Cs2PbSnBr6 (Fm-3m), +1.6% strain applied along the [001] axis; HSE06@PBE; theoretical VBM–CBM gap 1.48 eV
PbZrO3 (I4/m), lattice fixed to that of PbTiO3; DFT-PBE; effective mass of electrons 0.34 m0
ZnCr2O4 (I41/amd), +2.25% equibiaxial strain in (001), other strain components zero; DFT-PBEsol; magnetic moment 0.00 Bohr magnetons per atom
β-Sn3N4; revPBE; theoretical VBM–CBM gap 0.18 eV; vs measured: Sn3N4 (γ, spinel, Fd-3m): band gap = 1.6 eV (direct, approximate)
ordered Sc0.5In0.5N (R-3m), (0001)-plane biaxial strain: -1.6%; DFT-PBE; theoretical minimum vertical band gap 2.678 eV
Bi2ScAlO6 (P4/mmm), 2 GPa; PW91; volume per atom 12.1 Å^3/atom
AlGaPAs (C2); PBE0@PBE; theoretical VBM–CBM gap 2.50 eV
C, sheet, +2.4% biaxial strain in its plane; GFN1-xTB (tight binding) (remark: without LO-TO splitting); highest Γ-point phonon frequency 1358 cm⁻¹
TiMo2TaSe8 (Pmm2), lattice fixed to that of TiMo2TaS8; r2SCAN+rVV10; density of states N(E) averaged over approximately E_F ± 0.4 eV 0.475 states/eV per atom
rock-salt GaN (Fm-3m); GFN1-xTB (tight binding) (remark: without LO-TO splitting); highest Γ-point phonon frequency 96 cm⁻¹; vs measured: GaN (F-43m): highest zone-centre phonon = 552 cm⁻¹
MnPdPtNi (Pmmm); DFT-PBE; ΔE_f -0.24 eV per atom
TiO2 (I41/amd), lattice fixed to that of HfO2; DFT-PBEsol; lowest q = 0 optical phonon frequency ν_opt (minus sign if imaginary) -279.7 cm⁻¹; orientationally averaged electronic relative permittivity ε_r,∞ 7.121; orientationally averaged refractive index in the long-wavelength limit 2.668; refractive index difference n_e − n_o -0.026; vs measured: unstrained TiO2 (anatase, I41/amd): refractive index = 2.55 (visible); unstrained TiO2 (rutile, P42/mnm): electronic permittivity = 7.37 (weighted mean over directions), size of the birefringence = 0.28 (single crystal, synthetic)
HfW3Mo2N6 (C2/m), (001)-plane biaxial strain: -3.6%; rev-vdW-DF2; density of states N(E) averaged over approximately E_F ± 0.4 eV 0.381 states/eV per atom
tetragonal WO3 (P4/nmm); DFT-PBE; volume per atom 14.3 Å^3/atom; vs measured: volume = 13.83 Å³/atom (diffraction)
WS2, sheet; DFT-PBEsol; WF 4.90 eV
α-MoSi2 (I4/mmm), 6 GPa; DFT-PBEsol; volume per atom 13.0 Å^3/atom; vs measured: MoSi2 (I4/mmm) at ambient pressure: volume = 13.42 Å³/atom (diffraction)
TiMo2NbS8 (P3m1), -2% strain applied along the [1-100] axis; PBE+D3(BJ); volume per atom 17.6 Å^3/atom
WMoS2Se2 (P-6m2); DFT-r2SCAN; effective mass of electrons 0.50 m0
β-Fe2PO5, (001)-plane biaxial strain: -2%; DFT-PBEsol; lattice strain Δd/d_0 of the (001) planes 2.449 %
Ge3Cl8 (P21/c), -0.8% strain applied along the [010] axis; rev-vdW-DF2; volume per atom 24.2 Å^3/atom
HfNbCSi (R3m); DFT-PBE; volume per atom 14.9 Å^3/atom
InAlN2 (P3m1); DFT-PBEsol (remark: without LO-TO splitting); highest Γ-point phonon frequency 755 cm⁻¹
Ba3Mg2Bi3 (P-4m2); DFT-PBE; mass density 5.627 g/cm3; mean nearest-neighbour (NN) spacing 3.487 Å; cell parameter a 4.961 Å; c-axis lattice parameter 13.04 Å; d_avg (Mg site to first-shell neighbours) 3.452 Å
Ti3NbN4 (P4/mmm); DFT-PBE; lowest q = 0 optical phonon frequency ν_opt (minus sign if imaginary) 149.4 cm⁻¹